DFT-PBEsol gives HfGeO4 [P-421m] (on the lattice of HfTiO4) a min. optical phonon freq. at Γ (imag. as negative) of 99.14 cm^-1, a mean electronic dielectric constant ε∞ of 4.810, a mean long-wavelength refractive index of 2.193 and a birefringence (ne − no) of 0.125.
PET-MAD-S 1.6 (machine-learned potential) gives trigonal As1 Hg2 Mg1 P1 [P3m1, trigonal] a min. optical phonon freq. at Γ (imag. as negative) of 36.09 cm^-1.
RPBE predicts that cubic zinc oxide (ZnO) [F-43m, cubic] (-2% biaxial strain in the (111) plane) has a min. optical phonon freq. at Γ (imag. as negative) of 358.2 cm^-1.
MACE-MPA-0 (machine-learned potential) gives trigonal Ga2 P1 Sb1 [P3m1, trigonal] (on the lattice of In2PSb) a min. optical phonon freq. at Γ (imag. as negative) of 67.57 cm^-1.
SevenNet-0 (machine-learned potential) predicts that rhombohedral C3 Si3 Sn2 Ti2 [R3m, rhombohedral] has a min. optical phonon freq. at Γ (imag. as negative) of -70.67 cm^-1.
DFT-PBEsol gives trigonal Al1 Ba1 Ge1 H1 [P3m1, trigonal] (-0.75% uniaxial strain along [0001]) a min. optical phonon freq. at Γ (imag. as negative) of 108.2 cm^-1.
PET-MAD-S 1.6 (machine-learned potential) predicts that orthorhombic niobium zirconium nitride (Nb4ZrN5) [Immm, orthorhombic] has a min. optical phonon freq. at Γ (imag. as negative) of -117.5 cm^-1.
MACE-MPA-0 (machine-learned potential) gives tetragonal copper aluminum oxide (CuAlO2) [P4mm, tetragonal] a min. optical phonon freq. at Γ (imag. as negative) of -262.3 cm^-1.
SevenNet-0 (machine-learned potential) gives orthorhombic Cl1 F2 Fe2 N1 [Pmmm, orthorhombic] (remark: not the ground state) a min. optical phonon freq. at Γ (imag. as negative) of -69.20 cm^-1.
DFT-PBEsol predicts that orthorhombic barium strontium zirconium oxide (BaSrZr2O6) [Pmm2, orthorhombic] has a min. optical phonon freq. at Γ (imag. as negative) of 45.90 cm^-1.
DFT (LDA) predicts that tetragonal lead tin oxide (PbSnO2) [P4mm, tetragonal] has a min. optical phonon freq. at Γ (imag. as negative) of 101.5 cm^-1.
SevenNet-0 (machine-learned potential) gives trigonal Al1 As1 Ga1 N1 [P3m1, trigonal] (-1% biaxial strain in the (0001) plane) a min. optical phonon freq. at Γ (imag. as negative) of 89.28 cm^-1.
DFT-PBEsol predicts that hexagonal actinium nitride (AcN) [P6_3mc, hexagonal] has a min. optical phonon freq. at Γ (imag. as negative) of 61.32 cm^-1.
DFT-PBE gives orthorhombic Ga-Ta compound GaTa [Cmmm, orthorhombic] (-3% uniaxial strain along [010]) a min. optical phonon freq. at Γ (imag. as negative) of 67.05 cm^-1.
DFT-PBEsol predicts that BaCl2 [Pnma] (-2.4% biaxial strain in the (001) plane) has a min. optical phonon freq. at Γ (imag. as negative) of 39.02 cm^-1, a mean electronic dielectric constant ε∞ of 3.462 and a mean long-wavelength refractive index of 1.861. In experiments on unstrained BaCl2 (α, Pnma), the refractive index is 1.73 (at 589 nm).
DFT-PBEsol predicts that hcp Mg [P63/mmc] (-0.8% biaxial strain in the (11-20) plane) has a min. optical phonon freq. at Γ (imag. as negative) of 129.2 cm^-1.
MEAM (force field) gives NiAl2 [P-3m1] (+0.5% biaxial strain in the (0001) plane) a min. optical phonon freq. at Γ (imag. as negative) of 207.8 cm^-1.
PBE+D3(BJ) gives berndtite (SnS2) [P-3m1, trigonal] (at 1.5 GPa) a min. optical phonon freq. at Γ (imag. as negative) of 204.8 cm^-1 and a mean electronic dielectric constant ε∞ of 8.803. Experiment gives SnS2 (P-3m1) at ambient pressure an electronic permittivity of 7.6 (in the basal plane).
MACE-MPA-0 (machine-learned potential) gives tetragonal tin silicide (SnSi3) [P-4m2, tetragonal] (on the lattice of GeSi3) a min. optical phonon freq. at Γ (imag. as negative) of 62.93 cm^-1.
DFT-PBEsol gives InAlN2 [R3m] (on the lattice of InGaN2) a min. optical phonon freq. at Γ (imag. as negative) of 143.2 cm^-1.
DFT (LDA) predicts that trigonal C1 Ga2 S1 [P3m1, trigonal] has a min. optical phonon freq. at Γ (imag. as negative) of 99.94 cm^-1, a mean electronic dielectric constant ε∞ of 8.176 and a mean long-wavelength refractive index of 2.859.
MACE-MPA-0 (machine-learned potential) gives rhombohedral As1 B4 In1 Sb4 [R3m, rhombohedral] a min. optical phonon freq. at Γ (imag. as negative) of 25.29 cm^-1.
PET-OMat-S (machine-learned potential) predicts that hexagonal cesium copper iodide (CsCuI3) [P6_3/mmc, hexagonal] has a min. optical phonon freq. at Γ (imag. as negative) of -37.88 cm^-1.
EAM (force field) predicts that monoclinic Fe-Pd compound Fe3Pd5 [Pm, monoclinic] has a min. optical phonon freq. at Γ (imag. as negative) of 66.61 cm^-1.